We ran r2SCAN+rVV10, averaged at 300 K on SrTeO4 (Pbcn) and found that its average hole effective mass is 3.45 m0.

We ran HSE06 on SiXe₁₅N₁₆H₁₆O₄₈F₃₂ (Cm, #8) and found that its calculated bandgap energy is 3.16 eV.

We ran HSE06+D3 on ordered Sb₂Te₁.₅Se₁.₅ (Cm, #8) and found that its E_f is -0.20 eV per atom.

We ran the study of a defect (r2SCAN, against HSE06's band edges) on the Si_Se defect in Cu₂In₂SeS₃ (C2, #5) and found that its defect formation energy at mid-gap under the most favorable growth conditions is 2.20 eV and its formation energy of the defect on its preferred site (Fermi level at midgap, most favourable chemical potentials) is 2.20 eV.

We ran RPBE on the (110) face of Nb₅Sb₄ (I4/m, #87) and found that its energy of hydrogen adsorption with the revised Perdew–Burke–Ernzerhof (RPBE) functional is 0.31 eV.

When the (112) surface of Fe3Pt4Ga (Pmmm) is calculated with r2SCAN, the WF is 4.77 eV.

When NdMn₆Ge₆ (Amm2, #38) is calculated with r2SCAN (remark: 4f moments left out), the net magnetic moment μ is 0.00 μ_B/atom.

When Lu6ZnIn5O18 (Cm) is calculated with r2SCANh (remark: the magnetic order is undecided), the max. atomic moment is 0.24 μ_B and the magnetisation μ0M is 0.03 T.

When Mn₇GeN₂ (Fm3̄m, #225) is calculated with r2SCAN+rVV10, the max. atomic moment is 3.92 μ_B, the magnetisation μ0M is 0.32 T, the magnitude of the spin polarization at the Fermi level is 9 % and the energy of the lowest non-ferromagnetic order relative to the ferromagnetic state is -84 meV per magnetic atom.

We ran r2SCAN on Li₅YS₄ (P2/m, #10) and found that its average volume per atom is 17.4 Å^3/atom.

We ran r2SCAN on the (102) face of MgSnP₂ (I4̄2d, #122) and found that its surface energy σ is 0.82 J/m².

We ran HSE06 on Bi₈In₃Nb₄SbO₂₈ (P2/m, #10) and found that its average volume per atom is 14.1 Å^3/atom.

We ran HSE06 on La₂MoO₆ (I4̄2m, #121) and found that its calculated bandgap energy is 4.98 eV. Experiment gives La2MoO6 (I-42m) a band gap of 3.65 eV (powder, absorption edge from reflection spectrum).

When the (001) face of Ag₂CdSiTe₄ (I4̄2m, #121) is calculated with HSE06, as a correction to r2SCAN+rVV10, the IP (HSE06) is 5.00 eV and the EA (HSE06, most stable surface) is 3.75 eV.

When the (001) face of U₈CuSb₈Te₇ (I4mm, #107) is calculated with r2SCAN+rVV10, the surface energy σ is 0.51 J/m².

When KSmO₂ (R3̄m, #166) is calculated with r2SCAN, the minimum anti-site pair energy is 2.47 eV.

We ran r2SCAN on Ti₃Sn₂O₁₀ (Cmm2, #35) and found that its ε_STH − ε_VBM is 1.03 eV, its self-trapping energy EST of a hole is 0.21 eV and its energy level above the VBM of a hole self-trapped on O is 1.03 eV.

When LiNO₂·H₂O (P2₁/c, #14) is calculated with the RPA on parting layers (on PBEsol's orbitals, with r2SCAN+D4's spacing and relaxation), the exfoliation energy in the random phase approximation is 30.0 meV/Å^2.

We ran HSE06 with spin-orbit coupling on PbSe₂ (I4/mcm, #140) and found that its Eg(HSE06) − Eg(HSE06+SOC) is 0.13 eV.

We ran r2SCAN on Tm₂Ni₂In (Cmmm, #65) and found that its average volume per atom is 19.3 Å^3/atom.

We ran the study of adsorption in HSE06 (starting from r2SCAN's structures) on the (001) surface of PrAsO4 (I41/a) and found that its adsorption energy E_ads of H at the HSE06 level is 0.89 eV.

We ran r2SCAN+rVV10 on AuGe₂As₃ (Cc, #9) and found that its net magnetic moment μ is 0.00 μ_B/atom.

When the (110) face of Pd₂ZrGa (Fm3̄m, #225) is calculated with r2SCAN, the WF is 3.95 eV.

We ran HSE06 on SrCrTeO6 (P312) and found that its calculated bandgap energy is 2.92 eV.

When MoFeSi (Pnma) is calculated with r2SCAN, the net magnetic moment μ is 0.00 μ_B/atom.

We ran r2SCAN+rVV10 on the (10-12) surface of BaCu2GeS4 (P3121) and found that its surface energy σ is 0.70 J/m².

We ran r2SCAN+rVV10, against HSE06's band edges on a vanadium-for-tungsten substitution in ordered W₀.₂₅Mo₀.₇₅Se₂ (P6̄m2, #187) and found that its energy of the defect's acceptor level (E_VBM = 0) is 0.12 eV and its min(ET − EV, EC − ET) for the deepest defect level is 0.12 eV.

When NiFeO(PO₄) (Pnma, #62) is calculated with r2SCAN+U+rVV10, the E_f is -1.99 eV per atom.

When Sc₂HfN₃ (C2/m, #12) is calculated with r2SCAN+rVV10, for its lowest face, the surface energy γ is 1.78 J/m² and the work function is 2.05 eV.

We ran r2SCAN on Mg₃Si₂ (P4/mbm, #127) and found that its G-modulus is 39 GPa and its Young's modulus of elasticity is 98 GPa.

When Tl2ZrTe3 (P21/m) is calculated with r2SCAN+rVV10, the bulk modulus is 29 GPa.

We ran r2SCAN on Na₂BaTa₂O₇ (I4/mmm, #139) and found that its net magnetic moment μ is 0.00 μ_B/atom.